crystal; symmetry; system; measured; theory; remark; result
niobium gallium carbide; R3m, no. 160; -; -; r²SCAN; -; "elastic modulus C13 132.7 GPa; elastic modulus C33 309.6 GPa; elastic modulus C44 132.2 GPa; polycrystalline Poisson's ratio ν (Hill average) 0.247; vL (polycrystal) 6.686 km/s; polycrystalline transverse sound velocity 3.873 km/s"
ZnAlPSe; R3m, no. 160; -; -; optPBE-vdW; -; "elastic modulus C13 35.28 GPa; elastic modulus C33 133.9 GPa; elastic modulus C44 31.88 GPa; polycrystalline Poisson's ratio ν (Hill average) 0.270; vL (polycrystal) 5.565 km/s; polycrystalline transverse sound velocity 3.123 km/s"
Pt5Co2Sn; I4/mmm, no. 139; constrained to the Ni5Co2Sn lattice; -; PBEsol; -; "elastic modulus C13 585.4 GPa; elastic modulus C33 829.3 GPa; elastic modulus C44 250.6 GPa; largest atomic spin magnetic moment 1.456 Bohr magnetons; polycrystalline Poisson's ratio ν (Hill average) 0.361; vL (polycrystal) 6.679 km/s"
Sc5Co4Pb; P4/mmm, no. 123; -; -; PBEsol; -; "elastic modulus C13 53.96 GPa; elastic modulus C33 144.0 GPa; elastic modulus C44 30.77 GPa; largest atomic spin magnetic moment 0.374 Bohr magnetons; polycrystalline Poisson's ratio ν (Hill average) 0.312; vL (polycrystal) 4.712 km/s"
CdSc2SnO6; R3, no. 146; constrained to the MgSc2SnO6 lattice; -; PBEsol; -; "elastic modulus C13 164.9 GPa; elastic modulus C33 256.3 GPa; elastic modulus C44 67.82 GPa; polycrystalline Poisson's ratio ν (Hill average) 0.366; vL (polycrystal) 7.133 km/s; polycrystalline transverse sound velocity 3.283 km/s"
NaScTe2; R-3m, no. 166; -; -; r²SCAN; -; "elastic modulus C13 19.70 GPa; elastic modulus C33 52.76 GPa; elastic modulus C44 20.44 GPa; polycrystalline Poisson's ratio ν (Hill average) 0.238; vL (polycrystal) 3.755 km/s; polycrystalline transverse sound velocity 2.203 km/s"
SrZnSi; P-6m2, no. 187; constrained to the LaZnSi lattice; -; PBEsol; -; "elastic modulus C13 45.39 GPa; elastic modulus C33 85.27 GPa; elastic modulus C44 43.71 GPa; polycrystalline Poisson's ratio ν (Hill average) 0.235; vL (polycrystal) 5.305 km/s; polycrystalline transverse sound velocity 3.122 km/s"
wurtzite ZnTe; P63mc; -; ZnTe (F-43m): Poisson's ratio = 0.3 (isotropic average of measured elastic constants), longitudinal speed of sound = 3.8 km/s (298 K); PBEsol; -; "elastic modulus C13 27.39 GPa; elastic modulus C33 99.86 GPa; elastic modulus C44 19.50 GPa; polycrystalline Poisson's ratio ν (Hill average) 0.297; vL (polycrystal) 3.783 km/s; polycrystalline transverse sound velocity 2.034 km/s"
PtPd2Cu; P4/mmm, no. 123; -; -; r²SCAN; -; "elastic modulus C13 183.6 GPa; elastic modulus C33 249.4 GPa; elastic modulus C44 86.01 GPa; polycrystalline Poisson's ratio ν (Hill average) 0.369; vL (polycrystal) 4.485 km/s; polycrystalline transverse sound velocity 2.042 km/s"
Ca4As2HBr; R-3m, no. 166; -; -; r²SCAN; -; "elastic modulus C13 20.86 GPa; elastic modulus C33 28.77 GPa; elastic modulus C44 22.45 GPa; polycrystalline Poisson's ratio ν (Hill average) 0.255; vL (polycrystal) 4.153 km/s; polycrystalline transverse sound velocity 2.384 km/s"
Fe2In3; P-3m1; -; -; PBEsol; -; "elastic modulus C13 40.29 GPa; elastic modulus C33 204.1 GPa; elastic modulus C44 43.23 GPa; largest atomic spin magnetic moment 2.234 Bohr magnetons; MAE per atom (> 0 for easy axis) 0.039 meV atom⁻¹; magnetocrystalline anisotropy constant K (K > 0 for an easy axis) 0.342 MJ/m³"
RaMgPH; P3m1; -; -; PBEsol; -; "elastic modulus C13 26.22 GPa; elastic modulus C33 44.11 GPa; elastic modulus C44 34.57 GPa; polycrystalline Poisson's ratio ν (Hill average) 0.241; vL (polycrystal) 3.855 km/s; polycrystalline transverse sound velocity 2.252 km/s"
LiZn2AlSe4; I-4, no. 82; -; -; PBEsol; -; "elastic modulus C13 42.49 GPa; elastic modulus C33 73.22 GPa; elastic modulus C44 29.91 GPa; polycrystalline Poisson's ratio ν (Hill average) 0.310; vL (polycrystal) 4.321 km/s; polycrystalline transverse sound velocity 2.268 km/s"
Hf2MoPb; P4/mmm; -; -; r²SCAN; -; "elastic modulus C13 107.1 GPa; elastic modulus C33 150.8 GPa; elastic modulus C44 66.27 GPa; polycrystalline Poisson's ratio ν (Hill average) 0.335; vL (polycrystal) 3.852 km/s; polycrystalline transverse sound velocity 1.918 km/s"
Co4LiIn3; P4/mmm, no. 123; -; -; r²SCAN; -; "elastic modulus C13 81.87 GPa; elastic modulus C33 174.7 GPa; elastic modulus C44 65.06 GPa; largest atomic spin magnetic moment 1.706 Bohr magnetons; polycrystalline Poisson's ratio ν (Hill average) 0.290; vL (polycrystal) 4.573 km/s"
MnPt4Zn; P4/mmm, no. 123; -; -; PBEsol; not the ground state; "elastic modulus C13 178.8 GPa; elastic modulus C33 276.8 GPa; elastic modulus C44 92.20 GPa; largest atomic spin magnetic moment 3.558 Bohr magnetons; polycrystalline Poisson's ratio ν (Hill average) 0.347; vL (polycrystal) 4.280 km/s"
1T-palladium diselenide; P-3m1, no. 164; -; -; r2SCAN+D3(BJ); -; "elastic modulus C13 40.15 GPa; elastic modulus C33 60.69 GPa; elastic modulus C44 13.91 GPa; polycrystalline Poisson's ratio ν (Hill average) 0.331; vL (polycrystal) 3.579 km/s; polycrystalline transverse sound velocity 1.799 km/s"
Pb3CdSe4; R-3m; -; -; r2SCAN+rVV10; -; "elastic modulus C13 45.81 GPa; elastic modulus C33 83.56 GPa; elastic modulus C44 32.90 GPa; polycrystalline Poisson's ratio ν (Hill average) 0.316; vL (polycrystal) 3.379 km/s; polycrystalline transverse sound velocity 1.752 km/s"
Ac2OH4; R-3m, no. 166; -; -; r²SCAN; -; "elastic modulus C13 34.65 GPa; elastic modulus C33 130.3 GPa; elastic modulus C44 31.77 GPa; polycrystalline Poisson's ratio ν (Hill average) 0.319; vL (polycrystal) 3.935 km/s; polycrystalline transverse sound velocity 2.030 km/s"
Ni5AuIn2; I4/mmm; on the lattice of CoNi5In2; -; HSE06; doubtful: it relaxed to a cell whose proportions differ from the given one's by over 8%; "elastic modulus C13 152.9 GPa; elastic modulus C33 166.7 GPa; elastic modulus C44 42.93 GPa; largest atomic spin magnetic moment 0.850 Bohr magnetons; polycrystalline Poisson's ratio ν (Hill average) 0.378; vL (polycrystal) 4.418 km/s"
TiBi2FeO6; R3, no. 146; -; -; PBEsol; -; "elastic modulus C13 75.20 GPa; elastic modulus C33 107.9 GPa; elastic modulus C44 31.64 GPa; largest atomic spin magnetic moment 3.408 Bohr magnetons; polycrystalline Poisson's ratio ν (Hill average) 0.379; vL (polycrystal) 4.163 km/s"
BaZrN2; I-42d, no. 122; -; -; r²SCAN; -; "elastic modulus C13 72.16 GPa; elastic modulus C33 77.29 GPa; elastic modulus C44 38.68 GPa; polycrystalline Poisson's ratio ν (Hill average) 0.344; vL (polycrystal) 4.790 km/s; polycrystalline transverse sound velocity 2.335 km/s"
KLaSSe; R3m, no. 160; -; -; r²SCAN; -; "elastic modulus C13 21.41 GPa; elastic modulus C33 52.98 GPa; elastic modulus C44 21.79 GPa; polycrystalline Poisson's ratio ν (Hill average) 0.246; vL (polycrystal) 4.179 km/s; polycrystalline transverse sound velocity 2.426 km/s"
MgTiBr6; R-3, no. 148; -; -; PBEsol; -; "elastic modulus C13 17.01 GPa; elastic modulus C33 58.00 GPa; elastic modulus C44 20.73 GPa; polycrystalline Poisson's ratio ν (Hill average) 0.213; vL (polycrystal) 3.366 km/s; polycrystalline transverse sound velocity 2.032 km/s"
Ba2MgS3; P-3m1; -; -; r²SCAN; -; "elastic modulus C13 37.15 GPa; elastic modulus C33 92.86 GPa; elastic modulus C44 33.15 GPa; polycrystalline Poisson's ratio ν (Hill average) 0.326; vL (polycrystal) 4.442 km/s; polycrystalline transverse sound velocity 2.259 km/s"
Mg4STe3; R3m; -; -; PBEsol; -; "elastic modulus C13 27.56 GPa; elastic modulus C33 67.73 GPa; elastic modulus C44 10.18 GPa; polycrystalline Poisson's ratio ν (Hill average) 0.357; vL (polycrystal) 4.010 km/s; polycrystalline transverse sound velocity 1.890 km/s"
Fe5BSi2; I4/mcm, no. 140; -; -; r²SCAN; -; "elastic modulus C13 94.05 GPa; elastic modulus C33 340.6 GPa; elastic modulus C44 88.65 GPa; largest atomic spin magnetic moment 2.281 Bohr magnetons; polycrystalline Poisson's ratio ν (Hill average) 0.263; vL (polycrystal) 6.994 km/s"
lead metatantalate; P-31m, no. 162; -; -; PBEsol; -; "elastic modulus C13 59.43 GPa; elastic modulus C33 98.38 GPa; elastic modulus C44 38.53 GPa; polycrystalline Poisson's ratio ν (Hill average) 0.310; vL (polycrystal) 4.393 km/s; polycrystalline transverse sound velocity 2.305 km/s"
Cs3NbO4; I-42m, no. 121; -; -; r²SCAN; -; "elastic modulus C13 25.25 GPa; elastic modulus C33 36.08 GPa; elastic modulus C44 5.54 GPa; polycrystalline Poisson's ratio ν (Hill average) 0.404; vL (polycrystal) 2.954 km/s; polycrystalline transverse sound velocity 1.185 km/s"
Zr2PtNiSi2; R3m; -; -; r²SCAN; -; "elastic modulus C13 105.9 GPa; elastic modulus C33 272.7 GPa; elastic modulus C44 76.91 GPa; polycrystalline Poisson's ratio ν (Hill average) 0.294; vL (polycrystal) 5.827 km/s; polycrystalline transverse sound velocity 3.149 km/s"
NiAs-type niobium monosulfide; -; -; -; PBEsol; -; "elastic modulus C13 147.0 GPa; elastic modulus C33 381.6 GPa; elastic modulus C44 189.6 GPa; polycrystalline Poisson's ratio ν (Hill average) 0.266; vL (polycrystal) 7.107 km/s; polycrystalline transverse sound velocity 4.012 km/s"
BAl2P2As; P3m1, no. 156; -; -; PBEsol; -; "elastic modulus C13 46.38 GPa; elastic modulus C33 232.7 GPa; elastic modulus C44 41.46 GPa; polycrystalline Poisson's ratio ν (Hill average) 0.259; HV (empirical estimate) 8.176 GPa; vL (polycrystal) 7.367 km/s"